Computed values

When ordered Sr₀.₅Ca₀.₅F (R-3m, #166) is calculated with DFT-r2SCAN, the volume is 23.0 Å³/atom. We ran r2SCAN+rVV10 on Rb2PdSSe (Imm2) and found that its volume is 27.3 Å³/atom. When SrB2C2 (I4/mcm) is calculated with DFT-r2SCAN, the volume is 11.9 Å³/atom. We ran DFT-r2SCAN on La2Pt2SiGe3 (Amm2) and found that its volume is 20.8 Å³/atom. When Na₃Sr₃AsPSb (P-6, #174) is calculated with MACE-MPA-0+D3(BJ) (machine-learned potential), the volume is 26.8 Å³/atom. We ran SevenNet-l3i5 (machine-learned potential) on Ti₂VO₄ (titanium vanadium oxide) (Fdd2, #43) (remark: doubtful: it relaxed to a cell whose proportions differ from the given one's by over 8%) and found that its volume is 10.4 Å³/atom. When Zn2Si2PSb3 (C2) is calculated with DFT-PBEsol, the volume is 24.8 Å³/atom. When cesium manganese bromide (P6₃/mmc, #194) is calculated with HISS (remark: not the ground state), the volume is 33.9 Å³/atom. In experiments on CsMnBr3 (P63/mmc), the volume is 32.76 Å³/atom (diffraction). When PtPdAuGa (P4mm) is calculated with DFT-HSE06, the volume is 15.4 Å³/atom. When the Fe-Ni-Al compound Fe₃Ni₄Al (I4/mmm, #139) is calculated with MACE-MPA-0 (machine-learned potential), the volume is 11.7 Å³/atom. We ran HSE12s on Hf₃Nb₃CoSb₂ (hafnium niobium cobalt antimonide) (P-62m, #189) and found that its volume is 19.0 Å³/atom. When InGaSTe (P-3m1, #164) is calculated with HSE06+D3, the volume is 28.5 Å³/atom. When HgSiS (Pmn2₁, #31) is calculated with DFT-PBEsol, the volume is 20.7 Å³/atom. When Cs₂KRbTeSe₅ (Cm, #8) is calculated with optPBE-vdW, the volume is 37.0 Å³/atom. We ran r2SCAN+rVV10 on the Co-Rh-Pt-Al compound Co₃RhPt₂Al₈ (Cm, #8) and found that its volume is 13.7 Å³/atom. When Cs3KLi2Sb2 (Pm) is calculated with DFT-PBEsol, the volume is 40.1 Å³/atom.